{"compound": "double perovskite LiLa₂ReO₆", "system": "v_O× center (site 2 of 3), 40 atoms per supercell", "method": "r2SCAN+D3(BJ)", "calculated largest Eg near the Fermi energy [eV]": 0.212, "calculated E_gap (HOMO-LUMO) [eV]": 0.212}
{"compound": "rhombohedral In₃Ga₄PAs₆", "space_group": "R3m", "method": "PBE0", "calculated largest Eg near the Fermi energy [eV]": 1.220, "calculated E_gap (HOMO-LUMO) [eV]": 1.220}
{"compound": "monoclinic Ag₂CO₃", "system": "Au_Ag center, site fraction 1/12", "method": "TASK", "calculated largest Eg near the Fermi energy [eV]": 1.513, "calculated E_gap (HOMO-LUMO) [eV]": 1.513, "expt.": "undoped Ag2CO3 (monoclinic, P21/m): band gap = 2.5 eV"}
{"compound": "ferroelectric LiTaO₃", "system": "Ni_Ta center, site fraction 1/8", "method": "LDA+U", "calculated largest Eg near the Fermi energy [eV]": 1.526, "calculated E_gap (HOMO-LUMO) [eV]": 0.000, "expt.": "undoped LiTaO3 (R3c): band gap = 4.7 eV"}
{"compound": "monoclinic In₂B₅N₇", "space_group": "Cm", "system": "Cd_In center (site 2 of 2), dopant: Cd, 16.7%", "method": "HSE", "remark": "doubtful: the cells may differ in a second way, such as a distortion that only some of them made, so their differences needn't come from the stated change", "calculated largest Eg near the Fermi energy [eV]": 1.072}
{"compound": "6H-SiC", "space_group": "P63mc", "system": "Mg substituting for Si (site 3 of 3), 1 in 24", "method": "GGA-PBEsol", "remark": "doubtful: the moment doesn't fit the electron count, so bands are partly filled on this k-mesh", "calculated largest Eg near the Fermi energy [eV]": 1.157, "calculated E_gap (HOMO-LUMO) [eV]": 0.000, "expt.": "undoped SiC (6H, P63mc): band gap = 3.05 eV (298 K)"}
{"compound": "ordered PtS₀.₇₅Se₁.₂₅", "system": "two-dimensional (2D) nanosheet", "method": "HSE", "calculated largest Eg near the Fermi energy [eV]": 2.088, "calculated E_gap (HOMO-LUMO) [eV]": 2.088}
{"compound": "triclinic BaCdP₂O₇", "space_group": "P1̄", "system": "v_P× center (site 1 of 2), 44 atoms per supercell", "method": "HSE", "calculated largest Eg near the Fermi energy [eV]": 3.508, "calculated E_gap (HOMO-LUMO) [eV]": 3.508, "total spin moment per cell [Bohr magnetons]": 1, "largest local spin magnetic moment μ_spin [Bohr magnetons]": 0.323}
{"compound": "monoclinic AlNbO4", "space_group": "C2/m", "system": "Ir substituting for Nb, 25% Ir", "method": "HISS", "calculated largest Eg near the Fermi energy [eV]": 2.957, "calculated E_gap (HOMO-LUMO) [eV]": 2.957, "total spin moment per cell [Bohr magnetons]": 2}
{"compound": "tetragonal SrHI", "space_group": "P4/nmm", "system": "Br_I center, dopant: Br, 25%", "method": "r2SCAN+D3(BJ)", "calculated largest Eg near the Fermi energy [eV]": 3.865, "calculated E_gap (HOMO-LUMO) [eV]": 3.865}
{"compound": "rhombohedral ordered Cd₀.₈₇₅Zn₀.₁₂₅Se₀.₁₂₅Te₀.₈₇₅", "space_group": "R3m", "system": "Te_Cd× center (site 3 of 7), 48 atoms per supercell", "method": "r²SCAN", "calculated largest Eg near the Fermi energy [eV]": 0.477, "calculated E_gap (HOMO-LUMO) [eV]": 0.477}
{"compound": "CsRbHgTe", "space_group": "F-43m", "method": "SCAN+rVV10", "calculated largest Eg near the Fermi energy [eV]": 2.136, "calculated E_gap (HOMO-LUMO) [eV]": 2.136}
{"compound": "triclinic calcium thallium mercury fluoride CaTl₂HgF₆", "space_group": "P1", "system": "v_F× center (site 5 of 6), 30 atoms per supercell", "method": "GGA-PBEsol", "calculated largest Eg near the Fermi energy [eV]": 1.318, "calculated E_gap (HOMO-LUMO) [eV]": 0.076}
{"compound": "tetragonal AgAl₃As₂Te₂", "space_group": "P4̄m2", "system": "Cu_Ag center, site fraction 1/4", "method": "GGA-PBEsol", "calculated largest Eg near the Fermi energy [eV]": 0.789, "calculated E_gap (HOMO-LUMO) [eV]": 0.789}
{"compound": "Ho3CuSiS7", "space_group": "P63", "system": "neutral S vacancy (site 1 of 3), 24-atom cell", "method": "HSE", "calculated largest Eg near the Fermi energy [eV]": 1.646, "calculated E_gap (HOMO-LUMO) [eV]": 1.646, "total spin moment per cell [Bohr magnetons]": 24, "largest local spin magnetic moment μ_spin [Bohr magnetons]": 3.995}
{"compound": "trigonal lithium strontium copper fluoride LiSrCuF₆", "space_group": "P312", "system": "Br_F center, site fraction 1/18", "method": "HSE", "calculated largest Eg near the Fermi energy [eV]": 4.174, "calculated E_gap (HOMO-LUMO) [eV]": 1.978, "total spin moment per cell [Bohr magnetons]": 6, "largest local spin magnetic moment μ_spin [Bohr magnetons]": 1.310}
{"compound": "monoclinic magnesium mercury zinc sulfide Mg₃HgZn₂S₆", "space_group": "Cm", "system": "In_Mg center (site 2 of 3), site fraction 1/9", "method": "GGA-PBEsol", "calculated largest Eg near the Fermi energy [eV]": 1.476, "calculated E_gap (HOMO-LUMO) [eV]": 0.000}
{"compound": "CdZn2S3", "space_group": "Cm", "method": "GGA-PBEsol", "calculated largest Eg near the Fermi energy [eV]": 1.566, "calculated E_gap (HOMO-LUMO) [eV]": 1.566}
{"compound": "monoclinic Hf₂TiGeO₈", "space_group": "P2", "method": "HISS", "calculated largest Eg near the Fermi energy [eV]": 5.670, "calculated E_gap (HOMO-LUMO) [eV]": 5.670}
{"compound": "tetragonal copper mercury tin sulfide Cu₂HgSnS₄", "space_group": "I4̄2m", "system": "Cd_Hg center, site fraction 1/4", "method": "r2SCAN0", "calculated largest Eg near the Fermi energy [eV]": 1.575, "calculated E_gap (HOMO-LUMO) [eV]": 1.575, "expt.": "undoped Cu2HgSnS4 (I-42m): optical gap = 0.9 eV (at an unstated temperature)"}
{"compound": "CsRb2MgBr5", "space_group": "Immm", "system": "neutral Br vacancy (next to 2 Mg), 36-atom cell", "method": "HSE", "calculated largest Eg near the Fermi energy [eV]": 3.628, "calculated E_gap (HOMO-LUMO) [eV]": 0.765, "total spin moment per cell [Bohr magnetons]": 1, "largest local spin magnetic moment μ_spin [Bohr magnetons]": 0.073}
{"compound": "α-MnMoO4", "space_group": "C2/m", "system": "Al substituting for Mn (site 2 of 2), 12.5% Al", "method": "r²SCAN", "remark": "not the ground state", "calculated largest Eg near the Fermi energy [eV]": 1.483, "calculated E_gap (HOMO-LUMO) [eV]": 0.000}
{"compound": "orthorhombic ordered Si₀.₅Ge₀.₅", "space_group": "Pmmn", "method": "r2SCAN0+SOC", "calculated largest Eg near the Fermi energy [eV]": 1.411, "calculated E_gap (HOMO-LUMO) [eV]": 1.411, "expt.": "Si0.5Ge0.5 (alloy, amorphous): optical gap = 1.43 eV (film, hydrogenated a-Si,Ge:H, about 50 at.% Ge, magnetron sputtered, Tauc plot)"}
{"compound": "tetragonal calcium bismuth oxide CaBi₂O₆", "space_group": "P4₂/mnm", "system": "Mo_Bi center, site fraction 1/8", "method": "HSE", "remark": "doubtful: a missing or small moment may come from starting with too little spin, or none", "calculated largest Eg near the Fermi energy [eV]": 0.906, "calculated E_gap (HOMO-LUMO) [eV]": 0.000}